Computed values

1T-PtS2 (P-3m1) / HSE / computed bandgap energy: 1.23 eV; vs experiment: band gap 0.95 eV
Fe6Co9Cu (P4/mmm) / r²SCAN / signed distance to the hull of all other phases (positive above): 39 meV/atom / total DOS at the Fermi energy: 0.37 per eV per atom
K2Zn6O7 (P42/mnm) / r²SCAN / volume per atom: 13.0 Å³ per atom; vs experiment: K2Zn6O7 (P42nm): volume 13.20 Å³/atom (diffraction)
CsHoS₂ (No. 166) / GW (G₀W₀@r2SCAN) (remark: 4f levels left out) / computed bandgap energy: 3.80 eV
AcSI (No. 166) / HSE06 with spin-orbit coupling / computed bandgap energy: 3.92 eV
Ca3In2As4 (Pnnm) / r²SCAN / volumetric mass density: 4.63 g/cm³ / signed distance to the hull of all other phases (positive above): -17 meV/atom / E_coh: 3.54 eV per atom; vs experiment: Ca3In2As4 (orthorhombic): density 4.69 g/cm³ (calculated from X-ray cell)
K₂HfO₃ (No. 63) / r²SCAN / volumetric mass density: 4.76 g/cm³ / E_coh: 5.48 eV per atom
CsAgTe (No. 62) / r²SCAN / formation energy per atom: -0.76 eV per atom